{"compound": "ErSmMn3Co14", "space_group": "R3m", "method": "DFT (PBE)", "atomic volume [Å^3/atom]": 13.1}
{"compound": "infinite-layer CaFeO₂", "space_group": "#123", "system": "with the lattice vectors of CaCuO₂", "method": "RPBE", "total magnetic moment per atom [μB per atom]": 0.80}
{"compound": "beta-nickel monoaluminide", "system": "ε_biax = +1.6% in the (110) plane", "method": "EAM (force field)", "lowest q = 0 optical phonon frequency ν_opt (minus sign if imaginary) [cm-1]": 296.7}
{"compound": "MnIn2TiO6", "space_group": "P-6m2", "system": "-3% uniaxial strain along [11-20]", "method": "revPBE", "remark": "doubtful: the average over energy may be far from the value at the Fermi level itself, and can even change the other way", "density of states within about 0.2 eV of the Fermi energy [states/eV per atom]": 0.318, "DOS spin polarization near E_F [%]": 18.97}
{"compound": "ZrSSe", "space_group": "#156", "system": "with the lattice vectors of SnSSe", "method": "DFT (LDA)", "calculated band-gap energy [eV]": 0.48, "experiment": "unstrained ZrSSe (alloy, P-3m1): band gap 1.32 eV (optical absorption)"}
{"compound": "YbMn2Sb2", "space_group": "P-3m1", "system": "-3% biaxial strain in the (0001) plane", "method": "DFT (PBEsol)", "remark": "4f moments left out", "maximum site-projected spin moment [μ_B]": 3.510, "energy relative to the unstrained structure [meV per atom]": 10.27, "avg. in-plane stress (+ = tension) [GPa]": -2.135, "experiment": "unstrained YbMn2Sb2 (trigonal CaAl2Si2-type, P-3m1): ordered moment 3.6 μB (for Mn, neutron diffraction)"}
{"compound": "orthorhombic antimony triselenide", "system": "+3% (100) biaxial strain, out-of-plane dimension fixed", "method": "DFT (r2SCAN)", "calculated band-gap energy [eV]": 1.09, "experiment": "unstrained Sb2Se3 (orthorhombic, Pnma): band gap 1.2 eV (0 K, approximate)"}
{"compound": "ordered SnS₀.₅Se₀.₅", "space_group": "#31", "method": "rev-vdW-DF2", "formation energy [eV/atom]": -0.53}
{"compound": "tantalum phosphide", "space_group": "#187", "system": "ε_biax = +1.2% in the (0001) plane", "method": "DFT (PBE)", "remark": "without LO-TO splitting", "ω_max(Γ) [cm-1]": 355, "experiment": "unstrained TaP (I41md): highest zone-centre phonon 411 cm⁻¹ (single crystal, Raman at room temperature)"}
{"compound": "HfTaC₂", "space_group": "#123", "method": "DFT (r2SCAN)", "bulk modulus [GPa]": 297}
{"compound": "ordered AlAs₀.₅P₀.₅", "space_group": "#11", "method": "DFT (PBE)", "formation energy [eV/atom]": -0.28}
{"compound": "LuGaPAs", "space_group": "#25", "method": "PET-MAD-S 1.6 (machine-learned potential)", "atomic volume [Å^3/atom]": 25.6}
{"compound": "CoPtPd₂Si₄", "space_group": "#6", "system": "uniaxial [010] strain of -2%", "method": "MACE-MPA-0 (machine-learned potential)", "atomic volume [Å^3/atom]": 14.1}
{"compound": "ScCoSi", "space_group": "Pnma", "system": "-2.25% uniaxial strain along [100]", "method": "DFT (r2SCAN)", "remark": "doubtful: the average over energy may be far from the value at the Fermi level itself, and can even change the other way", "density of states within about 0.4 eV of the Fermi energy [states/eV per atom]": 0.446}
{"compound": "Zr2TiSnS8", "space_group": "P2/m", "system": "+0.75% uniaxial strain along [100]", "method": "PBE+D3(BJ)", "atomic volume [Å^3/atom]": 21.2}
{"compound": "germanium monosulfide", "space_group": "#160", "system": "ε_biax = -1.5% in the (0001) plane", "method": "MACE-MPA-0 (machine-learned potential)", "remark": "doubtful: it relaxed to a cell whose proportions differ from the given one's by over 8%", "energy relative to the unstrained structure [meV per atom]": 1.690, "avg. in-plane stress (+ = tension) [GPa]": -0.859}
{"compound": "RbH₈ScN₄", "space_group": "#85", "method": "DFT (PBEsol)", "remark": "doubtful", "hole effective mass (harmonic mean over directions) [mₑ]": 5.545}
{"compound": "titanium orthosilicate", "space_group": "#216", "system": "at p = 5 GPa", "method": "PBE+SOC", "remark": "doubtful", "hole effective mass (harmonic mean over directions) [mₑ]": 1.719}
{"compound": "MgZnO2", "space_group": "R3m", "system": "+2.4% biaxial strain in the (0001) plane", "method": "DFT (PBEsol)", "energy relative to the unstrained structure [meV per atom]": 10.22, "avg. in-plane stress (+ = tension) [GPa]": 5.817}
{"compound": "AsSbSe₂Te", "system": "2D slab", "method": "DFT (PBEsol)", "remark": "doubtful", "IP [eV]": 5.46}
{"compound": "Fe₈Co₇Ni", "space_group": "#123", "method": "DFT (r2SCAN)", "remark": "doubtful: it includes the strain energy of another functional's geometry", "formation energy [eV/atom]": -0.19}
{"compound": "HfMoN₂", "space_group": "#164", "method": "DFT (PBE)", "atomic volume [Å^3/atom]": 11.0}
{"compound": "ordered PtGe₀.₂₅Si₀.₇₅", "space_group": "#6", "system": "ε_biax = -3.6% in the (100) plane", "method": "DFT (r2SCAN)", "maximum distance from Pt to its first-shell neighbors [Å]": 3.178, "strain along the (100) plane normal [%]": 4.525}
{"compound": "AgPbF6", "space_group": "P-1", "method": "DFT (PBEsol)", "density [g/cm^3]": 5.418, "⟨d_NN⟩ [Å]": 2.068, "lattice constant a [Å]": 5.431, "lattice constant b [Å]": 5.461, "cell parameter along the c axis [Å]": 5.822, "mean distance between the lead site and the 6 closest atoms [Å]": 2.106}
{"compound": "ordered AlP₀.₇₅As₀.₂₅", "space_group": "#38", "system": "ε_biax = -3.6% in the (001) plane", "method": "DFT (LDA)", "remark": "without LO-TO splitting", "ω_max(Γ) [cm-1]": 455}
{"compound": "Ga₂AlN₃", "space_group": "#44", "system": "uniaxial [010] strain of +2%", "method": "DFT (r2SCAN)", "remark": "without LO-TO splitting", "ω_max(Γ) [cm-1]": 697}
{"compound": "PdTiGe₂", "space_group": "#25", "method": "MACE-MPA-0 (machine-learned potential)", "remark": "doubtful: it relaxed to a cell whose proportions differ from the given one's by over 8%", "atomic volume [Å^3/atom]": 16.3}
{"compound": "HgAs₂O₆", "space_group": "#162", "method": "revPBE", "remark": "without LO-TO splitting", "ω_max(Γ) [cm-1]": 667}
{"compound": "antimony sulfide", "space_group": "#12", "system": "uniaxial [100] strain of -4.5%", "method": "revPBE+D3(BJ)", "remark": "doubtful: the k-points may have missed a band edge, or a crossing of bands", "calculated band-gap energy [eV]": 0.60, "experiment": "unstrained Sb2S3 (Pnma): band gap 1.62 eV"}
{"compound": "wurtzite cadmium selenide", "method": "DFT (PBEsol)", "remark": "without LO-TO splitting", "ω_max(Γ) [cm-1]": 185}
{"compound": "TiCo₂Ni", "space_group": "#123", "system": "+1.6% (100) biaxial strain, out-of-plane dimension fixed", "method": "DFT (LDA)", "total magnetic moment per atom [μB per atom]": 0.38}
{"compound": "GaAl₂NP₂", "space_group": "#44", "method": "PET-OMAD-S (machine-learned potential)", "remark": "without LO-TO splitting", "ω_max(Γ) [cm-1]": 683}